Simulation summary

According to PBEsol+DMFT, tetragonal La-Mn-In compound LaMnIn5 in P4/mmm, tetragonal ((100) biaxial strain, ε = +1%) has a calculated band gap of 0.00 eV.

At the EAM (force field) level, hexagonal W-Au compound WAu5 in P-62m, hexagonal shows a volume of 17.4 Å³/atom.

At the vdW-DF2 level, monoclinic C in C2/m, monoclinic (-0.5% [100] uniaxial strain) shows a mean electron mass of 0.47 m_e. As measured, unstrained C (diamond, Fd-3m) has an electron mass of 0.386 m_e (single crystal, conductivity, time-resolved cyclotron resonance).

According to HISS, tetragonal USbS in I4/mmm, tetragonal has a largest spin moment on one atom of 2.167 μB.

According to HSE06 hybrid DFT, trigonal Bi2CN2O2 in P-3m1, trigonal has a calculated smallest direct gap of 3.300 eV, a hole mass (harmonic mean over directions) of 0.950 m_e and a median energy of the optical transitions of 6.505 eV.

At the HSE06+D3(BJ) level, trigonal Sn3SSe3Te2 in P3m1, trigonal (P3m1-ordered, unlike-pair fraction 0%) (remark: doubtful: it includes the strain energy of another functional's geometry) shows an energy of formation of -0.31 eV/atom.

At the DFT (PBEsol) level, tetragonal Al3CuAs2S2 in P-4m2, tetragonal (remark: doubtful) shows a mean electronic relative permittivity of 8.256 and a long-wavelength refractive index (mean over directions) of 2.873.

According to DFT (PBEsol), triclinic Mg4HfTiO8 (magnesium hafnium titanium oxide) in P-1, triclinic (remark: doubtful) has a mean electron mass of 2.76 m_e.

According to r2SCAN meta-GGA, orthorhombic Y-Ag-In compound Y6AgIn5 in Cmmm, orthorhombic (+1.6% strain along [001], no Poisson relaxation) has a mean distance to the nearest neighbour of 3.220 Å, a shortest distance from Y to its first shell of neighbours of 3.193 Å and a longest distance from Y to its first shell of neighbours of 3.832 Å.

At the SevenNet-l3i5 (machine-learned potential) level, Sr2Au3AlSi4 in P-4m2 (remark: without LO-TO splitting) shows a top optical phonon of 300 cm-1.

At the PET-MAD-S 1.6 (machine-learned potential) level, Cd5ZnSe3Te3 in P3m1 shows a volume of 30.9 Å³/atom.

According to rev-vdW-DF2, rhombohedral SnCdSi2O6 in R-3, rhombohedral has an energy of formation of -2.15 eV/atom.

At the HSE06 hybrid DFT level, tetragonal W-Ta-Ni compound W2Ta3Ni in P4/mmm, tetragonal shows a lowest optical phonon at the zone centre (negative if imaginary) of 65.84 cm⁻¹.

According to PET-OMat-S (machine-learned potential), orthorhombic Co-Pd compound Co3Pd in Pmmn, orthorhombic has a shear modulus (Hill average) of 75.00 GPa, a Young's modulus (Hill average) of 192.4 GPa, a Poisson's ratio (Hill average) of 0.283, a longitudinal speed of sound in a polycrystal of 5.038 km/s, a transverse speed of sound in a polycrystal of 2.773 km/s and an elastic Debye temperature of 401.3 K.

According to BEEF-vdW, tetragonal Sc-Zr-Cd compound Sc4ZrCd5 in P4/mmm, tetragonal has an energy of formation of -0.20 eV/atom.

According to HSEsol, tetragonal Ti-Ni-Ga compound TiNi2Ga in P4/mmm, tetragonal (remark: without LO-TO splitting) has a top optical phonon of 306 cm-1.

According to PBEsol+D3(BJ), monoclinic benzene (C6H6) in P21/c, monoclinic ((001) plane strained biaxially by +3%, remaining dimensions unchanged) has a mean electron mass of 1.67 m_e.

At the DFT (PBEsol) level, rhombohedral MnAuF6 (manganese gold fluoride) in R-3, rhombohedral shows an energy of formation of -1.69 eV/atom.

At the r2SCAN meta-GGA level, monoclinic Ni-Co-Ag compound Ni5Co2Ag4 in Cm, monoclinic shows a net moment of 0.64 μB/atom.

According to r2SCAN meta-GGA, monoclinic Fe-Ir compound Fe2Ir3 in C2/m, monoclinic (up-up-down spin configuration) has a density of states within about 0.4 eV of the Fermi level of 0.900 states/eV per atom, a spin polarisation near the Fermi level of -8.28 % and a largest spin moment on one atom of 3.119 μB.

According to rev-vdW-DF2, trigonal VSn2Pt2S10 (vanadium tin platinum sulfide) in P-3m1, trigonal (in the unit cell of VSn2Pt2Se10) has a density of states within about 0.4 eV of the Fermi level of 0.286 states/eV per atom, a spin polarisation near the Fermi level of 64.85 % and a largest spin moment on one atom of 1.390 μB.

At the OFR2 level, tetragonal Cr-Pt-Al compound CrPt6Al in P4/mmm, tetragonal shows a net moment of 0.33 μB/atom.

At the DFT-LDA level, Ti2AlC MAX phase in P63/mmc (+2% uniaxial strain along [0001]) shows a density of states within about 0.2 eV of the Fermi level of 0.366 states/eV per atom.

According to r2SCAN+rVV10, MgCePt2P2 in P-3m1 has an energy of formation of -1.09 eV/atom.

At the r2SCAN meta-GGA level, rhombohedral Ta-Cu compound Ta7Cu6 in R-3m, rhombohedral ((0001) plane strained biaxially by +1.5%, remaining dimensions unchanged) (remark: doubtful) shows an energy relative to the unstrained cell of 9.013 meV/atom.

According to rSCAN, cubic MgBe3Se4 (magnesium beryllium selenide) in P-43m, cubic ((001) plane strained biaxially by +3%, remaining dimensions unchanged) has a hole mass (harmonic mean over directions) of 0.502 m_e, an energy relative to the unstrained cell of 15.98 meV/atom and a mean in-plane stress, positive in tension of 4.242 GPa.

At the r2SCAN+rVV10 level, NiAu5Ag2 in I4/mmm shows an energy of formation of 0.01 eV/atom.

According to DFT (PBEsol), trigonal Co-Ni-Ag compound Co2NiAg3 in P3m1, trigonal has a density of states within about 0.2 eV of the Fermi level of 1.007 states/eV per atom, a spin polarisation near the Fermi level of -68.66 %, a largest spin moment on one atom of 1.763 μB and an orbital moment of the most magnetic element of 0.103 μB.

At the PET-MAD-S 1.6 (machine-learned potential) level, monoclinic GeSi4C4Sn in Cm, monoclinic shows a volume of 13.0 Å³/atom.

At the r2SCAN meta-GGA level, rhombohedral NiTiO3 (nickel titanium oxide) in R32, rhombohedral (R32-ordered, unlike-pair fraction 75%) shows a volume of 10.0 Å³/atom. Experiment gives NiTiO3 (R-3) a volume of 10.08 Å³/atom (diffraction).

At the HSE06 hybrid DFT level, BeMg2SeTe2 in Imm2 (+1.2% biaxial strain in the (010) plane) shows a longest distance from Te to its first shell of neighbours of 2.440 Å and a strain normal to the (010) plane of -0.835 %.

At the HSE06 hybrid DFT level, wurtzite CdSe (-1.2% [1-100] uniaxial strain) shows a calculated band gap of 1.50 eV. When unstrained CdSe (hexagonal, P63mc) is measured, the band gap is 1.7 eV.